First-principles data

Task: estimate the r2SCAN+rVV10 result for calcium tin telluride (CaSnTe₂) (P4/mmm).
Answer: lowest zone-center optical phonon frequency -23 cm⁻¹ and top of the phonon spectrum at Γ with the LO–TO correction applied 181 cm⁻¹

Q: What does r2SCAN give for thorium rhodium tin antimonide (Th₃Rh₂SnSb₂) (P3m1)?
A: The net spin moment is 0.0 μB/atom.

Task: estimate the r2SCAN, quasi-harmonic to first order result for LiMgPdSn-type CoFeMnSi.
Answer: r2SCAN-calculated average linear thermal expansivity at T = 300 K 8.9 ×10⁻⁶ K⁻¹, average linear thermal expansion coefficient from 300 to 1000 K calculated with r2SCAN 10.0 ×10⁻⁶ K⁻¹, Grüneisen γ (300 K, r²SCAN) 1.81 and r2SCAN thermal pressure coefficient at 300 K 6.16 MPa/K

Q: What does r2SCAN+rVV10 give for mercury uranium oxide (Hg₂UO₄) (P2/m)?
A: The average electron effective mass is 1.87 m0.

Task: estimate the r2SCAN result for tin oxide (Sn₃O₄) (C2/c).
Answer: formation energy per atom -1.6 eV atom⁻¹

Task: estimate the r2SCAN result for La2C2Cl (P3121).
Answer: formation energy per atom -1.1 eV atom⁻¹

Task: estimate the r2SCAN+rVV10 result for scandium titanium platinum nitride (ScTi₂PtN) (I4/mcm).
Answer: formation energy per atom -1.5 eV atom⁻¹

Q: What does PBEsol give for yttrium platinum germanide (YPt₄Ge₁₂) (Im3̄)?
A: The cell volume per atom is 19 Å^3/atom.

Task: estimate the r2SCAN, for the best-conducting or the mean polarisation result for zirconium osmium phosphide (ZrOsP) (Pnma).
Answer: lowest plasmon excitation energy (polarization-averaged or polarized along the best-conducting direction) 21.95 eV

Task: estimate the r2SCAN result for Si₄Te₃Th₅ (R3m).
Answer: formation energy per atom -1.0 eV atom⁻¹

Q: What does r2SCAN give for the Lu-Hg-Ga compound LuHg₈Ga (R3̄m)?
A: The frequency of the highest optical mode at q = 0 neglecting LO–TO splitting is 102 cm⁻¹ and the lowest optical phonon frequency is -11 cm⁻¹.

Q: What does a calculation of effective masses (r2SCAN on HSE06's structure, without spin-orbit coupling) give for lanthanum indium oxide (LaInO₃) (R3c)?
A: The mean hole effective mass mh* is 3.31 m0, the electron density-of-states effective mass is 0.48 m0, the electron effective mass in the lightest direction is 0.39 m0, the largest principal value of the conduction-band effective mass tensor is 0.55 m0, the energy separation to the next conduction band at the CBM is 1.43 eV and the DOS effective mass md* for holes is 11.82 m0.

Measurements on RbIO3 (R3m) find a band gap of 4.0 eV (powder).
Q: What does HSE06 give for RbIO3 (R3m)?
A: The computed Eg^dir is 3.97 eV.

Task: estimate the PBE, for the best-conducting or the mean polarisation result for CsTlPo4 (P4/mmm) (wavelength: 633, thickness: 10).
Answer: lowest plasmon excitation energy (polarization-averaged or polarized along the best-conducting direction) 9.89 eV

Q: What does r2SCAN give for sodium iridium oxide (NaIrO₃) (Pm3̄m)?
A: The net spin moment is 0.4 μB/atom.

Task: estimate the HSE06+D3 result for potassium tin arsenide (KSnAs) (R3m).
Answer: static dielectric constant ε0 11

Q: What does r2SCAN+rVV10, from the Fermi surface give for Mo2SbS2 (P21/m)?
A: The average unscreened plasma frequency is 2.69 eV.

Q: What does HSE06 give for SrSbBr2F5 (P-1)?
A: The computed Eg^dir is 2.55 eV.

Task: estimate the r2SCAN+rVV10 result for Rb4BaAs2Se (I4/mcm).
Answer: cell volume per atom 35 Å^3/atom

Task: estimate the PBEsol result for NaCaAl4 (F-43m) (wavelength: 633, thickness: 10).
Answer: minimum ħω_p over polarizations 6.44 eV, intermediate-to-maximum principal plasma frequency ratio 1, 633 nm reflectivity 65 %, plasmonic quality factor −ε1/ε2 at 633 nm 0.72, CIE L* 81 and a* 4

Task: estimate the HSE06 result for potassium bismuth niobium oxide (KBiNb₂O₇) (P1).
Answer: static dielectric constant ε0 23

When Ba2O6TaY (Fm-3m) is measured, the band gap is 4.6 eV (powder, diffuse reflectance).
Q: What does HSE06 give for cubic double perovskite Ba₂O₆TaY?
A: The computed Eg^dir is 5.00 eV, the crystallographic density Dx is 7.07 g/cm^3 and the signed distance to the hull of all other phases (positive above) is -63 meV atom⁻¹.

Task: estimate the r2SCAN+D4 result for ZrPO3N (C2/m).
Answer: crystallographic density Dx 4.72 g/cm^3

Task: estimate the r2SCAN+rVV10 result for yttrium bismuth telluride (YBiTe) (P4/nmm).
Answer: cell volume per atom 30 Å^3/atom

Q: What does r2SCAN give for CaMgTi2N4 (R-3m)?
A: The cell volume per atom is 11 Å^3/atom.

As measured, O6V2Zn (C2) has a density of 4.38 g/cm³ (single crystal, X-ray density).
Task: estimate the PBEsol result for brannerite-type O₆V₂Zn.
Answer: crystallographic density Dx 4.45 g/cm^3

Q: What does r2SCAN with independent particles and HSE06's gap, at 589 nm give for AsBaS₃ (P2₁/c)?
A: The birefringence Δn at 589 nm for a photon energy below the direct gap is 0.052 and the refractive index at 589 nm (for photon energies below the direct gap) is 2.38.

Q: What does r2SCAN give for sodium lutetium fluoride (Na₃LuF₆) (P2₁/c)?
A: The crystallographic density Dx is 4.90 g/cm^3 and the cohesive energy of the solid is 4.80 eV atom⁻¹.

Q: What does r2SCAN give for Ge₂N₄Th (I4̄)?
A: The static dielectric constant ε0 is 19.

Task: estimate the r2SCAN result for the Nb-Al compound Nb₂Al (P3̄m1).
Answer: smallest principal plasma frequency 4.49 eV, plasma frequency maximized over polarization directions 5.48 eV, root-mean-square Fermi speed ⟨v_F²⟩^(1/2) 4.96 10⁵ m/s, resistivity–mean free path product 11.5 10⁻¹⁶ Ω m², ρλ along the best axis 9.1 10⁻¹⁶ Ω m² and (ρλ)_max (worst axis) 13.1 10⁻¹⁶ Ω m²

Task: estimate the a calculation of effective masses (r2SCAN on HSE06's structure, without spin-orbit coupling) result for lutetium silver selenide (LuAgSe₂) (R3̄m).
Answer: averaged hole mass from the r2SCAN meta-GGA 0.40 m0, electron density-of-states effective mass 1.88 m0, electron effective mass in the lightest direction 0.79 m0, largest principal value of the conduction-band effective mass tensor 0.99 m0, energy separation to the next conduction band at the CBM 0.44 eV and DOS effective mass md* for holes 0.88 m0

Task: estimate the r2SCAN+rVV10 result for CuGeLaTe₃ (Cmcm).
Answer: lowest zone-center optical phonon frequency 40 cm⁻¹ and maximum vibrational wavenumber 166 cm⁻¹